Simulation summary

formula & space group & system & method & remark & result & experiment \\
\hline
HfZrN2 & P3m1, No. 156 & - & r²SCAN & - & density of states within about 0.4 eV of the Fermi energy 0.315 states/eV per atom & - \\
Pt8In2Te & P4/mmm, No. 123 & - & GGA-PBEsol & - & density of states within about 0.4 eV of the Fermi energy 0.391 states/eV per atom & - \\
D024 HfPt3 & - & - & vdW-DF-cx & - & density of states within about 0.4 eV of the Fermi energy 0.202 states/eV per atom & - \\
hexagonal Laves phase TiFe2 & - & under biaxial strain of -2.4% in the (0001) plane & LDA & - & density of states within about 0.4 eV of the Fermi energy 1.266 states/eV per atom; spin polarization near the Fermi level -0.56 %; E_strain 19.39 meV atom⁻¹; direction-averaged in-plane stress σ_ip (positive for tension) -11.32 GPa & - \\
Cr3SnO8 & C2/m, No. 12 & at p = 9 GPa & GGA-PBEsol & - & density of states within about 0.4 eV of the Fermi energy 0.299 states/eV per atom; spin polarization near the Fermi level 97.73 %; highest spin moment of any atom 2.018 Bohr magnetons & - \\
infinite-layer SrFeO2 & - & spins antiparallel between neighbouring (110) planes & GGA-PBE & - & density of states within about 0.4 eV of the Fermi energy 0.372 states/eV per atom; highest spin moment of any atom 3.294 Bohr magnetons; relative energy vs. the run started from ferromagnetic order 91.01 meV per Fe atom & SrFeO2 (P4/mmm): ordered moment 3.6 μB (for Fe, 10 K, neutron powder diffraction) \\
LaAl3C3 & P63/mmc & - & r2SCAN+rVV10 & - & density of states within about 0.4 eV of the Fermi energy 0.118 states/eV per atom & - \\
TaWN2 & Pmm2, No. 25 & under biaxial strain of +1.5% in the (001) plane & LAK & - & density of states within about 0.4 eV of the Fermi energy 0.389 states/eV per atom & - \\
PtMo2ReS8 & P3m1, No. 156 & - & r²SCAN & - & density of states within about 0.4 eV of the Fermi energy 0.374 states/eV per atom; spin polarization near the Fermi level 15.92 %; highest spin moment of any atom 0.561 Bohr magnetons & - \\
WTiMo2Te8 & Cm & +1.5% biaxial strain in the (100) plane & rev-vdW-DF2 & - & density of states within about 0.4 eV of the Fermi energy 0.421 states/eV per atom; direction-averaged in-plane stress σ_ip (positive for tension) 1.810 GPa & - \\
AlBP2 & P-6m2, No. 187 & at p = 3 GPa & r²SCAN & - & density of states within about 0.4 eV of the Fermi energy 0.272 states/eV per atom & - \\
RuCo2NiSi8 & R3m, No. 160 & uniaxial [11-20] strain of -3% & GGA-PBEsol & - & density of states within about 0.4 eV of the Fermi energy 0.311 states/eV per atom; E_strain 5.324 meV atom⁻¹; uniaxial stress σ (positive in tension) -4.166 GPa & - \\
Al2NAs & Pm, No. 6 & using the Ga2NAs cell parameters & r²SCAN & - & density of states within about 0.4 eV of the Fermi energy 0.035 states/eV per atom & - \\
Ti3W3Al2C4 & P-3m1, No. 164 & under biaxial strain of -0.75% in the (10-10) plane & GGA-PBE & - & density of states within about 0.4 eV of the Fermi energy 0.351 states/eV per atom; E_strain 1.830 meV atom⁻¹; direction-averaged in-plane stress σ_ip (positive for tension) -3.248 GPa & - \\
Ba3LaSi8 & Cmmm & - & PBEsol+SOC & - & density of states within about 0.4 eV of the Fermi energy 0.531 states/eV per atom & - \\
CaCdPt5Zn5 & P3m1, No. 156 & using the CaCdNi5Zn5 cell parameters & WC & - & density of states within about 0.4 eV of the Fermi energy 0.371 states/eV per atom & - \\
PbTiCSn & P3m1, No. 156 & - & GGA-PBE & - & density of states within about 0.4 eV of the Fermi energy 0.495 states/eV per atom & - \\
Ta6VSiC4 & P-6m2, No. 187 & - & rSCAN & - & density of states within about 0.4 eV of the Fermi energy 0.446 states/eV per atom; spin polarization near the Fermi level 13.10 %; highest spin moment of any atom 1.917 Bohr magnetons & - \\
Pb6SiC5 & Cm & - & WC & - & density of states within about 0.4 eV of the Fermi energy 0.321 states/eV per atom & - \\
Mo2Nb4C3N3 & P3m1 & - & vdW-DF & - & density of states within about 0.4 eV of the Fermi energy 0.353 states/eV per atom & - \\
Fe7Co4Ni3 & P4/mmm, No. 123 & at p = 4 GPa & r2SCAN+rVV10 & - & density of states within about 0.4 eV of the Fermi energy 0.783 states/eV per atom; spin polarization near the Fermi level -66.77 %; highest spin moment of any atom 3.022 Bohr magnetons & - \\
Mo3ReS8 & Imm2, No. 44 & under biaxial strain of +1% in the (010) plane & GFN1-xTB (tight binding) & doubtful: it relaxed to a cell whose proportions differ from the given one's by over 8% & density of states within about 0.4 eV of the Fermi energy 0.230 states/eV per atom; E_strain 1.926 meV atom⁻¹; direction-averaged in-plane stress σ_ip (positive for tension) 1.743 GPa & - \\
ZrPtSe4 & P-3m1, No. 164 & - & GFN1-xTB (tight binding) & doubtful: it relaxed to a cell whose proportions differ from the given one's by over 8% & density of states within about 0.4 eV of the Fermi energy 0.565 states/eV per atom & - \\
Ag3Cu9Sn4 & Pm, No. 6 & - & r2SCAN+D3(BJ) & doubtful & density of states within about 0.4 eV of the Fermi energy 0.239 states/eV per atom & - \\